AFQMC predicts that calcium oxide has an atomic volume of 13.9 Å^3/atom. Experimentally, CaO (Fm-3m) has a volume of 13.92 Å³/atom (300 K, diffraction).
DFT (PBEsol) predicts that Ga2AlP2As (P-3m1) has a mass density of 4.922 g/cc, a mean nearest-neighbour distance of 2.547 Å, a lattice parameter a of 3.601 Å, a unit cell dimension c of 9.112 Å and an average distance from the Ga site to its 6 nearest neighbors of 2.597 Å.
N12 gives ZnMoNbTi (P4mm, No. 99) a bulk modulus B0 of 155 GPa.
DFT (r2SCAN) predicts that ZnLiRbF6 (P312, No. 149) (-1.5% uniaxial deformation along [0001]) has a total energy per atom referenced to zero strain of 0.334 meV per atom and a longitudinal stress in uniaxial tension (+) or compression (−) of -0.464 GPa.
DFT (r2SCAN) predicts that Al2Ni (Fm-3m, No. 225) (remark: doubtful) has a near-Fermi-level density of states (DOS, window half-width ≈ 0.4 eV) of 0.369 states/eV per atom.
hybrid DFT (HSE06) gives SnSi3 (R-3m, No. 166) (in the unit cell of GeSi3) (remark: doubtful) a calculated E_gap of 0.31 eV.
DFT (r2SCAN) predicts that CaK2Br4 (C2/m, No. 12) has a mean Br NN distance of 2.890 Å.
HSEsol gives AlLu3C (Pm-3m, No. 221) (in the unit cell of Y3AlC) a calculated E_gap of 0.00 eV.